Simulation summary

## C9H6CrO3 (space group P21/m), at 3 GPa
HSE06+D3 results
computed minimum direct band gap: 4.300 eV

## Cd3Zn2STe4 (space group Cm, #8)
HSE06 results
computed minimum direct band gap: 1.578 eV
hole effective mass (harmonic mean over directions): 0.260 mₑ

## HgMg2Te3 (space group Imm2, #44)
MN15 results
computed minimum direct band gap: 2.930 eV

## Mg2GaAl3O8 (space group R3m, #160), biaxially strained by +2.4% in the (10-10) plane
PBEsol results
computed minimum direct band gap: 2.998 eV

## zinc-blende GaN (space group F-43m), -0.8% uniaxial strain along [110]
PBEsol results
computed minimum direct band gap: 1.705 eV
observed: unstrained GaN (cubic, F-43m): band gap 3.3 eV

## Be2Zn2STe3 (space group R3m, #160)
DSH results
computed minimum direct band gap: 2.184 eV

## rock-salt YN (space group Fm-3m, #225), biaxially strained by -1.5% in the (111) plane
evGW0@r2SCAN results
computed minimum direct band gap: 1.227 eV
observed: unstrained YN (Fm-3m): smallest direct gap 1.45 eV (powder, optical absorption edge)

## Ru3OsTe4Se4 (space group C2/m)
HSE12s results
computed minimum direct band gap: 0.862 eV